TmNi2B2C (I4/mmm) by r2SCAN+D4 (remark: 4f moments left out) → magnetic moment 0.0 μB per atom
2H graphite (C) by rVV10 → volume 9 Å³ per atom; vs experiment: volume = 8.82 Å³/atom (diffraction)
rutile NiF2 (P42/mnm) by vdW-DF-cx → spin moment of Ni 1.58 μB; vs experiment: ordered moment = 2 μB (rutile, for Ni)
K3GdF6 (P21/c) by AM05 → volume 19 Å³ per atom
CsTmCdTe3 (Cmcm) by B3LYP → volume 41 Å³ per atom; vs experiment: volume = 36.54 Å³/atom (293 K, diffraction)
CsSmCdSe3 (Cmcm) by LAK → formation energy -1.6 eV per atom
antifluorite Mg2Pb by PBE+D3 → bulk modulus 40 GPa; vs experiment: bulk modulus = 38.6 GPa (Voigt average from measured stiffnesses)
BeI2 (I41/acd) by HSE06+D3 → computed least direct gap 4.70 eV